According to DFT-LDA, Ga$_5$AlP$_4$As$_2$ in Cm has a V/N of 20.7 Å3/atom. At the rVV10 level, C$_7$H$_7$NO$_3$S in P$\bar{1}$ shows a calculated minimum direct band gap of 1.621 eV. According to DFT (r2SCAN), SrPtF$_6$ in Fm$\bar{3}$m (+4.5% biaxial strain in the (001) plane) has a V/N of 22.2 Å3/atom. Measurements on unstrained CdS (phase not stated) find an electron mass of 0.21 m_e (weighted average over directions). At the optB88-vdW level, cubic CdS in F$\bar{4}$3m (+3% uniaxial strain along [110], other dimensions held) shows an effective mass of electrons of 0.10 mₑ. According to DFT (r2SCAN), Cr$_8$Ni in I4/mmm has a V/N of 11.3 Å3/atom. At the vdW-DF3-opt1 level, Ag8Ni in I4/mmm shows an average DOS within approximately ±0.2 eV of the Fermi level of 0.332 states/eV per atom. Experiment gives Cu3VS4 (P-43m) a band gap of 1.55 eV (powder, optical spectroscopy). According to DFT-LDA, Cu3VS4 in I-42m has a calculated band gap of 0.00 eV. According to WC, V$_2$Pt$_3$Zn in P4/mmm (+0.8% biaxial strain in the (110) plane) has an average DOS within approximately ±0.2 eV of the Fermi level of 0.609 states/eV per atom. At the DFT (r2SCAN) level, V$_2$NiAl$_2$B$_2$ in Cmmm (-3% biaxial strain in the (001) plane, other dimensions held) shows an average DOS within approximately ±0.2 eV of the Fermi level of 0.519 states/eV per atom, a ΔE vs. the undeformed cell of 30.82 meV/atom and a mean in-plane stress σ$_∥$ (positive = tensile) of -16.57 GPa. According to LAK, Sc$_2$FeZn$_4$Ge$_2$ in I4/mmm has a net magnetization of 0.24 μB per atom. At the r2SCAN+rVV10 level, C$_6$H$_3$Cl$_3$ in C2/c (at 4 GPa) shows an effective mass of electrons of 2.07 mₑ. According to MS2, NaLiB2C2 in P-6m2 (+2% uniaxial strain along [0001]) has an effective mass of electrons of 1.13 mₑ. According to hybrid DFT (HSE06), K2Li2HfS4 in C2/m has a V/N of 21.4 Å3/atom. At the DFT-LDA level, Ir3B2 in Imma (-1.5% uniaxial strain along [001], other dimensions held) shows an average DOS within approximately ±0.2 eV of the Fermi level of 0.361 states/eV per atom. At the MS-B86bl level, CuAsSe4 in I-4 (remark: doubtful: it includes the strain energy of another functional's geometry) shows a relative energy E$_{rel}$ (reference: C2/m structure) of 91.31 meV/atom. At the DFT (r2SCAN) level, Sc$_8$Au$_6$ZnIn in C2/m shows a calculated band gap of 0.00 eV.